Computed values

1. lithium scandium zirconium oxide LiScZrO4 (Pca21, #29): DFT (r2SCAN) volume 11.7 Å³ per atom
2. Ge3Te2Se (Cm, #8): r²SCAN+D4 magnetic moment 0.00 μB per atom
3. NiPt intermetallic (R-3m, #166): DFT (r2SCAN) largest atomic moment 1.02 μB, magnetisation 0.50 T, size of the spin polarisation at Fermi level 41 %, lead of parallel spins over the best other order 115 meV per magnetic atom; vs experiment: Ni0.5Pt0.5 (alloy, Fm-3m): ordered moment = 0.28 μB (for Ni, magnetic diffuse neutron scattering); NiPt (disordered, Fm-3m): saturation moment per atom = 0.25 μB (disordered, vibrating sample magnetometer)
4. strontium calcium silicide SrCaSi (Pnma, #62): DFT (r2SCAN) density 2.85 g/cm³, energy above competing phases -19 meV/atom, cohesive energy 3.40 eV/atom
5. vacancy-ordered double perovskite Cs2PtBr6: r²SCAN+rVV10 density 5.26 g/cm³, energy above competing phases -143 meV/atom, cohesive energy 3.08 eV/atom
6. MnIr intermetallic (Pm-3m, #221): DFT (r2SCAN) cohesive energy 5.56 eV/atom
7. LuNiIn2 intermetallic (Cmcm, #63): DFT (r2SCAN) calculated band gap 0.00 eV
8. rubidium sodium zirconium fluoride RbNaZrF6 (P4/nmm, #129): DFT (r2SCAN) density 3.25 g/cm³, energy above competing phases 15 meV/atom, cohesive energy 5.07 eV/atom
9. sodium thulium fluoride NaTmF4 (Pmn21, #31): DFT (r2SCAN) volume 12.0 Å³ per atom
10. lutetium vanadium oxide LuVO3 (R-3, #148): DFT (r2SCAN) volume 11.8 Å³ per atom
11. inverse spinel Mg2SnO4 (Imma, #74): DFT (r2SCAN) formation energy -2.50 eV per atom
12. Y2MnO2I4 (P-4m2, #115): r²SCAN+rVV10 magnetic moment 0.00 μB per atom
13. Na3In3Te2Se4 (R3m): DFT (PBEsol) formation energy -0.69 eV per atom
14. TlLaOSe (R-3m, #166): DFT (r2SCAN) density 7.10 g/cm³, energy above competing phases 7 meV/atom, cohesive energy 5.13 eV/atom
15. cobalt vanadium oxide Co2VO5 (C2/c, #15): r²SCAN+U magnetic moment 0.00 μB per atom
16. CsAuBr3 (Pm-3m): DFT (r2SCAN) volume 31.6 Å³ per atom
17. BeCm2TiO6 (R3, #146): hybrid DFT (HSE06) calculated band gap 5.03 eV
18. silver copper selenide AgCuSe (C2/m, #12): r²SCAN+rVV10 volume 19.1 Å³ per atom; vs experiment: AgCuSe (Pmmn): volume = 17.57 Å³/atom (diffraction)
19. HfGeTe4 (Cmc21, #36): r²SCAN with spin-orbit coupling band gap with spin-orbit coupling in r2SCAN 0.40 eV; vs experiment: optical gap = 0.6 eV (assuming an indirect gap, at room temperature, from a Tauc plot of absorption)
20. KAsSe2 (Cc): DFT (r2SCAN) magnetic moment 0.00 μB per atom
21. sulvanite Cu3VS4 (P-43m, #215): DFT (PBE) calculated least direct gap 1.34 eV
22. PN2H (P1): DFT (r2SCAN) magnetic moment 0.00 μB per atom
23. calcium manganese technetium oxide CaMnTc2O6 (Pc, #7): r²SCAN+U formation energy -2.16 eV per atom
24. Yb2ZrS4 (Cmmm): the Hubbard-I limit (on PBEsol, with multiplets scaled to measurement) f ion's valence in the Hubbard-I limit 2
25. Li2Te2O5 (C2/c, #15): r²SCAN+rVV10 shear modulus 23 GPa, Young's modulus 57 GPa
26. MgMn(HF2)2F2 (P4/mnc, #128): PBE0 largest atomic moment 4.11 μB, magnetisation 0.00 T, lead of parallel spins over the best other order 0.0 meV per magnetic atom
27. Co2P3O10 (P21, #4): r²SCAN+U density 3.60 g/cm³, energy above competing phases 28 meV/atom
28. olivine-type Mn2SiS4 (Pnma): DFT (r2SCAN) formation energy -0.97 eV per atom
29. lanthanum nickel oxide LaNi3O4 (Pm-3n, #223): DFT (PBE) magnetic moment 0.07 μB per atom
30. BaCu2O3 (I41/amd): r²SCAN+rVV10 largest atomic moment 0.48 μB, magnetisation 0.00 T, lead of parallel spins over the best other order -80 meV per magnetic atom
31. lithium cobalt iron oxide Li2CoFeO4 (P2/m, #10): DFT (r2SCAN) volume 8.5 Å³ per atom
32. full-Heusler Ni2HfSn (Fm-3m, #225): DFT (PBE) formation energy -0.48 eV per atom